Simulation summary

We ran r2SCAN on Sc3GeN2 [P63/mmc] and found that its average volume per atom is 14.0 A^3/atom.

When Sc3Se4 [Cmmm] is calculated with r2SCAN, the average volume per atom is 22.8 A^3/atom.

We ran r2SCAN on SrY2Zr6N9 [R-3m] and found that its surface energy of the most stable facet and termination is 1.34 J m⁻² and its work function of the most stable termination of the lowest-energy surface is 3.08 eV.

We ran r2SCAN+U on Sr16CuCo7Mo8O48 [P-1] and found that its magnetic moment is 0.03 μB per atom.

When ThZr2O6 [P-1] is calculated with r2SCAN, the average volume per atom is 12.8 A^3/atom.

We ran r2SCAN+U on YBi7W2Te2O24 [P1] and found that its first-stage gravimetric O2 release capacity is 0.2 %.

When ordered Sn0.5Ge0.5Se [Pmc21] is calculated with HSE06, the theoretical E_gap is 1.08 eV.

We ran r2SCAN on RbSm2CuS4 [Cmcm] and found that its ion-clamped dielectric constant (r²SCAN) is 5.95.

We ran r2SCAN on Ti3C2O [P63/mmc] and found that its ρ is 5.01 g/cm³, its cohesion energy is 6.98 eV atom⁻¹ and its DOS at the Fermi level is 0.287 per eV per atom.

We ran r2SCAN on a neutral Ca vacancy in CaRh2B2 [Fddd] and found that its net moment change per monovacancy (ΔM_vac) is 0.00 μ_B.

When Na7CuGa8Si16O48 [C2] is calculated with r2SCAN, the formation energy from the elements is -2.64 eV atom⁻¹.

We ran r2SCANh on Cu14Hg6CdIn13BS35 [P1] and found that its ρ is 5.30 g/cm³.

We ran r2SCAN on the (10-11) CaCu5-type YCo5 surface and found that its surface energy is 2.14 J m⁻².

We ran r2SCAN on Tl2GeO3 [P21/c] and found that its shear modulus G is 13 GPa and its modulus of elasticity is 32 GPa.

When BiSn2Te4 [R-3m] is calculated with r2SCAN+rVV10, the shear modulus G is 13 GPa and the modulus of elasticity is 35 GPa.

We ran r2SCAN+rVV10 on Zr15Ag2Hg2Sb [R-3c] and found that its ρ is 8.19 g/cm³, its energy above the lowest-energy combination of other phases is 30 meV/atom, its cohesion energy is 5.23 eV atom⁻¹ and its DOS at the Fermi level is 0.60 per eV per atom.

We ran r2SCAN on Sr2Zr5N8 [Cm] and found that its magnetic moment is 0.00 μB per atom.

We ran derived from HSE06, and from the study of a defect (r2SCAN, against HSE06's band edges) on As on Si's site in CdZnSi2P4 [I-4] and found that its ionised-donor formation energy ΔEf at the CB minimum is 2.22 eV.

When Zr(TeO3)2 [P21] is calculated with HSE06, the theoretical E_gap is 5.25 eV.

We ran r2SCAN on BiNbO5 [Cc] and found that its bulk modulus B0 is 108 GPa.

We ran r2SCAN on MgHf5N6 [C2/m] and found that its shear modulus G is 180 GPa and its modulus of elasticity is 440 GPa.

We ran r2SCAN on CeAg2O3 [C2/m] and found that its ρ is 6.40 g/cm³, its energy above the lowest-energy combination of other phases is 112 meV/atom and its cohesion energy is 4.86 eV atom⁻¹.

We ran r2SCAN on Y5Ru3 [P63/mcm] (remark: the magnetic order is undecided) and found that its magnetic moment is 0.04 μB per atom.

We ran DD-RSH-CAM with spin-orbit coupling on MgZn2O3 [Cmc21] and found that its theoretical E_gap is 5.15 eV. In experiments on MgZn2O3 (alloy, P63mc), the band gap is 3.99 eV (film, optical transmission).

We ran r2SCAN on L10 NiPt and found that its maximum atomic magnetic moment μ_max is 0.98 μ_B, its Js is 0.57 T, its absolute spin polarisation at the Fermi level is 61 % and its energetic preference for ferromagnetism over the lowest-lying alternative ordering is 36 meV per magnetic atom. When Ni0.5Pt0.5 (alloy, Fm-3m) is measured, the ordered moment is 0.28 μB (for Ni, magnetic diffuse neutron scattering) and the saturation moment per atom is 0.22 μB (average moment per atom).

We ran HSE06 on cubic In2O3 and found that its theoretical E_gap is 2.63 eV. When it is measured, the band gap is 2.6 eV (298 K, indirect).

When rock-salt PbSe is calculated with r2SCAN+rVV10, the shear modulus G is 31 GPa and the modulus of elasticity is 77 GPa. In the lab, PbSe (Fm-3m) shows a shear modulus of 25.9 GPa (clausthalite) and a Young's modulus of 65.2 GPa (300 K, ultrasonic pulse-echo).

When SmBN2 [R-3c] is calculated with r2SCAN (remark: 4f moments left out), the magnetic moment is 0.00 μB per atom.

We ran r2SCAN on NaSr2Y2Os6Si6 [I4/mmm] and found that its ρ is 7.99 g/cm³, its energy above the lowest-energy combination of other phases is 86 meV/atom, its cohesion energy is 5.82 eV atom⁻¹ and its DOS at the Fermi level is 0.61 per eV per atom.

We ran PBEsol ΔSCF, scaled to measurement on NaGdCl4 [P-1] and found that its estimated energy of the first Ce³⁺ 4f–5d absorption band is 3.68 eV.

When BaLa2Cu2N3 [I4/mmm] is calculated with r2SCAN, the magnetic moment is 0.00 μB per atom.

We ran HSEsol on Zn2Al2Se5 [C2] and found that its magnetic moment is 0.00 μB per atom.